Simulation summary

InS (Fm-3m) by MACE-MPA-0 (machine-learned potential) => volume 22.6 Å³/atom; vs observed: InS (Pnnm): volume 23.29 Å³/atom (diffraction)
orthorhombic Ag3Zn3Sn2 (Pmm2) by GGA-PBE => volume 19.3 Å³/atom